Simulation summary

With revPBE, we obtain for bcc niobium metal a bulk modulus B_0 of 165 GPa. In the lab, it shows a bulk modulus of 170 GPa.
Calculations on NbCrC₂ (P6̄m2) with PET-OMat-S (machine-learned potential) yield a bulk modulus B_0 of 288 GPa.
With DFT-PBEsol, we obtain for δ-hafnium mononitride a bulk modulus B_0 of 286 GPa. Measurements on it find a bulk modulus of 260 GPa.
Calculations on Li2TaNbO6 (R-3) with DFT-PBEsol yield a bulk modulus B_0 of 147 GPa.
Calculations on CdMg₃Te₄ (P4̄3m) with DFT (LDA) yield a bulk modulus B_0 of 41 GPa.
Calculations on L12 FePd3 (Pm-3m) with DFT-PBEsol yield a bulk modulus B_0 of 199 GPa. Experimentally, it has a bulk modulus of 188 GPa (atomically ordered cubic (Cu3Au type), single crystal, high-pressure single-crystal neutron diffraction).
Calculations on Se₃Cl₂ (P2₁/c) with SevenNet-l3i5+D3(BJ) (machine-learned potential) yield a bulk modulus B_0 of 14 GPa.
With PET-OMAD-S (machine-learned potential), we obtain for NbRu2Al (P4/mmm) a bulk modulus B_0 of 222 GPa.